First-principles data

* BeCd₃S₂Se₂ in Cmm2, orthorhombic: GGA-PBE (remark: doubtful) hole effective mass (harmonic mean over directions) 0.732 m0
* NiPt₂RuSi₄ in Pm, monoclinic: MACE-MPA-0 (machine-learned potential) mean atomic volume 14.2 Å³/atom
* A-type lanthana, biaxially strained by +0.75% in the (101̄0) plane: PET-OMat-S (machine-learned potential) mean atomic volume 16.7 Å³/atom [experimental value: unstrained La2O3 (Ia-3): volume 18.62 Å³/atom (diffraction)]
* MoFe₂Ba₃O₉ in P6₃/mmc, hexagonal: PBE+U net spin moment 0.00 μ_B/atom
* Mg₆As₂BiSb in Ama2, orthorhombic: SevenNet-l3i5 (machine-learned potential) Voigt–Reuss–Hill shear modulus 16.75 GPa, modulus of elasticity (Hill average) 43.68 GPa, highest Gamma-point phonon wavenumber of the calculated cell 264.9 cm^-1, total-energy difference E − E(ordered Fmm2) 13.26 meV/atom
* CrLi₃Ge₂ in C2/c, monoclinic: GGA-PBE a 8.237 angstrom, unit-cell parameter b 5.626 angstrom, unit cell dimension c 8.850 angstrom, angle β between the conventional lattice vectors a and c 117.5 °
* Zr₃Se₂S₄ in P1̄, triclinic, +1% (001) biaxial strain, out-of-plane dimension fixed: r2SCAN+D3(BJ) (remark: doubtful) me* 0.66 m0
* Pb₂RbI₅ in I4/mcm, tetragonal, at 6 GPa: PBEsol+D3 hole effective mass (harmonic mean over directions) 0.498 m0
* Ge₂STe in Cm, monoclinic, biaxially strained by -2.25% in the (100) plane: PW91 ΔE vs. the undeformed cell 7.090 meV/atom, avg. in-plane stress (+ = tension) -1.987 GPa
* TiBiFe2O6 in R3, at 3 GPa: GGA-PBE N(E) within ~0.2 eV of EF 0.742 states/eV per atom, largest on-site spin moment 3.592 μB
* AlAgLi₂ in F4̄3m, cubic: r²SCAN mean atomic volume 15.4 Å³/atom [experimental value: volume 16.00 Å³/atom (diffraction)]
* Sn₃Ge₃As₈ in R3̄m, rhombohedral, at 0.5 GPa: r²SCAN a 7.933 angstrom, unit cell dimension c 18.76 angstrom, theoretical density 5.715 g/cc, mean nearest-neighbour (NN) spacing 2.561 angstrom, shortest Ge–neighbor distance in the first coordination shell 2.471 angstrom, longest Ge–neighbour distance in the first coordination sphere 2.625 angstrom